C1 Si1 Sn1 (#164), +3% uniaxial strain along [1-100], other dimensions held / DFT-r2SCAN (remark: without LO-TO splitting) / top zone-centre optical mode 826 1/cm
BeZn2S3 (beryllium zinc sulfide) (#44), at 6 GPa / DFT-PBEsol (remark: without LO-TO splitting) / top zone-centre optical mode 597 1/cm
Se1 Si1 Y2 (#123) / DFT-PBEsol (remark: without LO-TO splitting) / top zone-centre optical mode 286 1/cm
In2BiSbS2 (Cm), -1% uniaxial strain along [010] / r2SCAN+D3(BJ) (remark: without LO-TO splitting) / top zone-centre optical mode 277 1/cm
Cu2 Ge1 Mg1 Te4 (#121) / DFT-PBEsol (remark: without LO-TO splitting) / top zone-centre optical mode 259 1/cm
In5AlP4Bi2 (P3m1) / PET-OMat-S (machine-learned potential) (remark: without LO-TO splitting) / top zone-centre optical mode 395 1/cm
Se1 Te5 Zr3 (#156), +1.6% biaxial strain in the (0001) plane, other dimensions held / rVV10 (remark: without LO-TO splitting) / top zone-centre optical mode 209 1/cm
HfTa2WO10 (P4), on the lattice of HfV2WO10 / PET-OMat-S (machine-learned potential) (remark: without LO-TO splitting) / top zone-centre optical mode 998 1/cm
In2GaAlAs4 (indium gallium aluminum arsenide) (#25) / DFT-PBEsol (remark: without LO-TO splitting) / top zone-centre optical mode 353 1/cm
B2 Ca1 Ge1 O6 (#148) / B3LYP (remark: without LO-TO splitting) / top zone-centre optical mode 1239 1/cm
BaCaCu2Si2 (P-3m1) / MACE-MPA-0 (machine-learned potential) (remark: without LO-TO splitting) / top zone-centre optical mode 216 1/cm
SiO2 (P6322), +1.12% shear strain between [11-20] and [1-100] / DFT-r2SCAN (remark: without LO-TO splitting) / top zone-centre optical mode 1270 1/cm; vs expt.: unstrained SiO2 (rutile (stishovite), P42/mnm): highest zone-centre phonon 967 cm⁻¹ (Raman scattering)
Cr3Al (Pm-3n), on the lattice of Cr3Si / DFT-PBEsol (remark: without LO-TO splitting) / top zone-centre optical mode 460 1/cm
EuAg4Sb2 (europium silver antimonide) (#166) / DFT-r2SCAN (remark: without LO-TO splitting) / top zone-centre optical mode 142 1/cm
LiCuTe (lithium copper telluride) (#216) / DFT-PBEsol (remark: without LO-TO splitting) / top zone-centre optical mode 315 1/cm
Ag3 Sb1 Te4 (#121) / DFT-r2SCAN (remark: without LO-TO splitting) / top zone-centre optical mode 173 1/cm